Calculated properties

Ba₃Se₂O₉ in P6₃/mmc was studied in DFT (r2SCAN), where its net moment equals 0.00 μB per atom.
Within r2SCAN+rVV10, Cr₇P₆O₂₄ in P1̄ (remark: the magnetic order is undecided) is found to have a largest atomic moment of 3.07 μB, a magnetisation of 0.12 T and a lead of parallel spins over the best other order of -28 meV per magnetic atom.
Within DFT (r2SCAN), the (100) surface of C15 TaV2 in Fd-3m is found to have a surface energy of 3.02 J/m².
orthorhombic magnesium silicon nitride in Pna2₁ (start: r²SCAN) was studied in GW (G0W0 from r2SCAN), where its computed band gap equals 6.28 eV. Experimentally, it has a band gap of 5.6 eV (wurtzite-type superstructure, orthorhombic, powder, X-ray absorption and emission spectroscopy).
Within r2SCAN+rVV10, CuSbSe in Pnma is found to have an energy of formation of -0.15 eV per atom.
aluminum telluride (Al₂Te₃) in R3̄m was studied in r2SCAN+D4, where its density equals 5.28 g/cm³, its energy above competing phases equals 110 meV/atom and its states at Fermi level equals 0.16 per eV per atom. Measurements on Al2Te3 (phase not stated) find a density of 4.5 g/cm³ (300 K).
VBiPbO₅ in C2/m was studied in DFT (r2SCAN), where its volume equals 15.2 Å³ per atom.
Within DFT (r2SCAN), a (213̄1)-oriented surface of CoV₃Hf₂ in R3̄m (nonmagnetic calculation) is found to have a surface energy of 2.77 J/m².
In31TiO32 in I4mm was studied in DFT (r2SCAN), where its energy of formation equals -1.57 eV per atom.
A (111)-oriented surface of Cu₅Pd₅Sm₂ in Cmmm was studied in DFT (r2SCAN), where its surface energy equals 1.49 J/m².
Within DFT (r2SCAN), a (102)-oriented surface of V₂Ba₂O₅ in P4/mmm is found to have a work function of 2.55 eV.
Within HSE06+D3, ZrLi₂I₆ in R3̄ is found to have a computed least direct gap of 2.55 eV, a computed band gap with spin-orbit coupling of 2.07 eV, a density of 5.08 g/cm³ and an energy above competing phases of -25 meV/atom.
Within r2SCAN+rVV10, ZrAsSe in Immm is found to have a net moment of 0.00 μB per atom.
Within hybrid DFT (HSE06), Tm2(SO4)3 in Pbcn is found to have an energy of formation of -2.29 eV per atom.
Within PET-MAD, on structures that it relaxed and DFT didn't, a (101̄1)-oriented surface of Al₃ZnHf₂ in R3̄m (remark: on the Hf side of (10−11), next to Hf) is found to have a barrier to splitting gaseous CH4 by a learned potential, which relaxed the structures of 0.149 eV, a barrier to splitting adsorbed CH4 by a learned potential, which relaxed the structures of 0.64 eV and a transition-state energy for splitting CH4 by a learned potential, which relaxed the structures of 0.15 eV.
Within r2SCAN+rVV10, InNi₂La₂ in P4/mbm is found to have a shear modulus of 29 GPa and a Young's modulus of 75 GPa.
Mg3Pd3Au2 in Pmmm was studied in DFT (r2SCAN), where its shear modulus equals 51 GPa and its Young's modulus equals 134 GPa.
Within DFT (r2SCAN), interstitial Mn in o-hafnium oxide in Pca2₁ is found to have a binding energy of one added Mn atom of -5.10 eV, a volume that one added Mn atom takes up of 10.6 Å³ and a change of the cell's net moment with one Mn atom added of 3 μB.
Within hybrid DFT (HSE06), MoSc₃N₄ in P2/c is found to have a largest atomic moment of 1.16 μB and a magnetisation of 0.00 T.
Within DFT (r2SCAN), double perovskite SmSr₂SbO₆ is found to have a bulk modulus of 141 GPa.
bismuth oxyselenide (Bi₂O₂Se) in I4/mmm was studied in G0W0 from r2SCAN, where its computed band gap by G0W0 equals 1.25 eV.
Within DFT (LDA), a (110)-oriented surface of Y₈C₃O₂ in C2/m is found to have a surface energy of 1.25 J/m².
Hg5O4Cl2 in Ibam was studied in DFT (r2SCAN), where its energy of formation equals -0.53 eV per atom.
Within r2SCAN+rVV10, ordered Mg₀.₇₅Zn₀.₂₅S in Pmn2₁ is found to have a net moment of 0.00 μB per atom.
kesterite CZTSe was studied in r2SCAN+rVV10, where its shear modulus equals 26 GPa and its Young's modulus equals 70 GPa.
Within the study of a defect in HSE06 (in r2SCAN's lattice), Mn on Mg's site in karrooite (MgTi2O5) in Cmcm is found to have a defect's donor level by HSE06, below the conduction-band bottom of 1.89 eV and a defect's deepest level by HSE06, from the nearer band edge of 1.89 eV.
A (101)-oriented surface of BeNb₄C₂ in C2/m was studied in DFT (r2SCAN) (remark: on (101), with the saddle 0.52 eV below the gas), where its barrier to splitting gaseous NH3 in r2SCAN equals 0.00 eV.
ordered Sc₀.₅In₀.₅N in Pna2₁ was studied in hybrid DFT (HSE06), where its computed band gap equals 3.10 eV.
Pb₃SiO₅ in P2₁ was studied in DFT (r2SCAN), where its electronic permittivity by r2SCAN equals 4.91.
A (0001)-oriented surface of InYTe₂ in R3̄m was studied in DFT (r2SCAN), where its ionization potential equals 3.92 eV.
A (010)-oriented surface of RuCd₃₁Se₃₂ in P1 was studied in DFT (r2SCAN), where its surface energy equals 0.30 J/m².
NbTeSe in P21/m was studied in r2SCAN+rVV10, where its volume equals 24.3 Å³ per atom.